formula; space group; system; experiment; theory; remark; result
CdGe2O5; P-1; Cu substituting for Cd, 1 in 4; -; hybrid DFT (HSE06); -; "computed max. energy gap near E_F 3.645 eV; computed HOMO-LUMO gap 3.645 eV; total spin moment m_s of the cell 1 μ_B; largest single-site spin moment (m_max) 0.783 μ_B"
R-niobium(V) oxide; -; point defect P(O) (next to 3 Nb), 1 of 30 replaced; Nb2O5 (phase not stated): band gap = 3.4 eV (n-type); r²SCAN+rVV10; -; "computed max. energy gap near E_F 1.479 eV; computed HOMO-LUMO gap 1.479 eV"
monoclinic Gd2O3; C2/m; -; optical gap = 5.1 eV (roughly, at an unstated temperature, by electron energy-loss spectroscopy, on a thinned polycrystal); DFT (r2SCAN); -; "computed max. energy gap near E_F 3.959 eV; computed HOMO-LUMO gap 3.959 eV"
magnesium orthosilicate (Mg₂SiO₄); P3̄m1, No. 164; point defect Ag(Si), 1 of 4 replaced; undoped Mg2SiO4 (forsterite, Pnma): band gap = 8.4 eV (single crystal); DSH; doubtful; computed max. energy gap near E_F 5.053 eV
KH3O2; P21/c; Ba substituting for K, 1 in 8; -; hybrid DFT (HSE06); doubtful: the cell isn't fully relaxed; "computed max. energy gap near E_F 5.539 eV; computed HOMO-LUMO gap 0.000 eV"
21R-silicon carbide; -; point defect Mg(Si) (site 3 of 7), doped with 14.3% magnesium; undoped SiC (21R, R3m): band gap = 2.86 eV (exciton energy gap, at 4.2 or 6 K); DFT-PBEsol; doubtful; computed max. energy gap near E_F 0.372 eV
KTlPb₂Br₆; R3, No. 146; -; -; DD-PBE0; -; "computed max. energy gap near E_F 3.839 eV; computed HOMO-LUMO gap 3.839 eV"
hexagonal GaTe; P63/mmc; -; GaTe (P63/mmc): smallest direct gap = 1.45 eV (film, optical transmission); HSE06+D3(BJ); -; "computed max. energy gap near E_F 0.914 eV; computed HOMO-LUMO gap 0.914 eV"
SnSSe; -; point defect Bi(S) in a sheet, 1 of 12 replaced; -; HSE12; -; "computed max. energy gap near E_F 1.137 eV; computed HOMO-LUMO gap 1.137 eV; total spin moment m_s of the cell 1 μ_B; largest single-site spin moment (m_max) 0.367 μ_B"
KVCl6; F-43m; neutral V vacancy, 32-atom cell; -; HSE12s; doubtful; "computed max. energy gap near E_F 1.161 eV; computed HOMO-LUMO gap 1.161 eV"
Ba3SeO6; R-3; neutral Ba vacancy (9-fold site), 30-atom cell; -; DFT-PBEsol; -; "computed max. energy gap near E_F 2.653 eV; computed HOMO-LUMO gap 0.000 eV"
BaCoSO; P21/m; Cl substituting for S, 1 in 8; undoped BaCoSO (Cmcm): band gap = 1.3 eV (single crystal, 295 K, optical conductivity from reflectance); hybrid DFT (HSE06); -; "computed max. energy gap near E_F 1.985 eV; computed HOMO-LUMO gap 1.985 eV; total spin moment m_s of the cell 1 μ_B; largest single-site spin moment (m_max) 2.472 μ_B"
ZrTi4S10; P-3m1; neutral S-on-Ti antisite (site 2 of 2), 45-atom cell; -; r²SCAN0; -; "computed max. energy gap near E_F 1.587 eV; computed HOMO-LUMO gap 1.587 eV"
W2SeTe3; -; Mo substituting for W (next to 2 Se and 4 Te) in a sheet, 1 in 12; -; TM; -; "computed max. energy gap near E_F 1.132 eV; computed HOMO-LUMO gap 1.132 eV"
Ag₃PSe₄; Pmn2₁, No. 31; -; -; DD-RSH-CAM; -; "computed max. energy gap near E_F 1.634 eV; computed HOMO-LUMO gap 1.634 eV"
RbNaCuAs; P21/m; neutral Xe interstitial, 32-atom cell; -; N12; -; "computed max. energy gap near E_F 0.613 eV; computed HOMO-LUMO gap 0.613 eV"
Al₃BNP₃; Cm, No. 8; point defect S(N), doped with 25% sulfur; -; DFT (r2SCAN); -; "computed max. energy gap near E_F 0.856 eV; computed HOMO-LUMO gap 0.000 eV"
Rb₂Ag₂ZrSe₂Te₂; C2, No. 5; neutral point defect Seᵢ, periodic cell with 36 atoms; -; HSE03; -; "computed max. energy gap near E_F 2.153 eV; computed HOMO-LUMO gap 2.153 eV"
Ba₃In₂O₆; I4/mmm, No. 139; point defect Y(Ba) (22-fold site), 1 of 9 replaced; undoped Ba3In2O6 (tetragonal, I4/mmm): band gap = 2.8 eV (powder); hybrid DFT (HSE06); -; "computed max. energy gap near E_F 1.744 eV; computed HOMO-LUMO gap 0.000 eV"
InGaSe₃; P2₁/m, No. 11; point defect Mg(In), 1 of 8 replaced; -; HSE06+D3(BJ); doubtful: the k-mesh, or the interpolation on it, may be too coarse; computed max. energy gap near E_F 1.565 eV
NaNiAsO₄; P1̄, No. 2; neutral point defect Oᵢ, periodic cell with 42 atoms; -; hybrid DFT (HSE06); -; "computed max. energy gap near E_F 4.146 eV; computed HOMO-LUMO gap 4.146 eV; total spin moment m_s of the cell 12 μ_B; largest single-site spin moment (m_max) 1.759 μ_B"
In3GaAl2P6; Pm; -; -; PBEsol+SOC; -; "computed max. energy gap near E_F 1.311 eV; computed HOMO-LUMO gap 1.311 eV"
Ge₇Si₇C₂; P1, No. 1; point defect Sn(Si) (site 2 of 7), 1 of 14 replaced; -; hybrid DFT (HSE06); -; "computed max. energy gap near E_F 0.220 eV; computed HOMO-LUMO gap 0.220 eV"
kagome-staircase nickel orthovanadate; -; -; band gap = 2.29 eV (Kagome staircase, single crystal, 300 K, optical absorption); MS1; -; "computed max. energy gap near E_F 1.729 eV; computed HOMO-LUMO gap 1.729 eV"
Ba₃La₄O₉; R3, No. 146; point defect Sc(La) (site 4 of 4), 1 of 8 replaced; -; DSH; -; "computed max. energy gap near E_F 5.737 eV; computed HOMO-LUMO gap 5.737 eV"
Mg₂CdZn₃Te₆; P1, No. 1; neutral point defect V(Te) (site 6 of 6), periodic cell with 24 atoms; -; r²SCAN+rVV10; -; "computed max. energy gap near E_F 1.834 eV; computed HOMO-LUMO gap 1.834 eV"
CuC2N3; Cmcm; -; -; r²SCAN+D3(BJ)-ATM; -; "computed max. energy gap near E_F 2.389 eV; computed HOMO-LUMO gap 2.389 eV"
Hf₂TiVO₈; Pmmm, No. 47; neutral point defect v(O) (next to 1 Hf and 2 Ti), periodic cell with 36 atoms; -; hybrid DFT (HSE06); doubtful: the moment doesn't fit the electron count, so bands are partly filled on this k-mesh; "computed max. energy gap near E_F 0.899 eV; computed HOMO-LUMO gap 0.000 eV; total spin moment m_s of the cell 4.333 μ_B; largest single-site spin moment (m_max) 1.504 μ_B"
NaScAs₂O₇; C2, No. 5; point defect Sn(As), doped with 10% tin; -; DFT-PBEsol; -; "computed max. energy gap near E_F 3.395 eV; computed HOMO-LUMO gap 0.000 eV"
MgPb₃Sn₂S₆; P3m1, No. 156; point defect Se(S) (site 6 of 6), 1 of 18 replaced; -; HISS; doubtful: the cells may differ in a second way, such as a distortion that only some of them made, so their differences needn't come from the stated change; "computed max. energy gap near E_F 1.311 eV; computed HOMO-LUMO gap 1.311 eV"
GeAsSe; -; point defect P(As) in a sheet, 1 of 12 replaced; -; HISS; -; "computed max. energy gap near E_F 1.859 eV; computed HOMO-LUMO gap 1.859 eV"
NaHgSe; C2/m; -; -; DFT-PBEsol; -; "computed max. energy gap near E_F 1.242 eV; computed HOMO-LUMO gap 1.242 eV"